CaBeB2O5 (P21/c): theory against experiment

Volume
- calculated, DFT-r2SCAN: 9.09 Å³/atom
- measured: 9.16 Å³/atom (diffraction)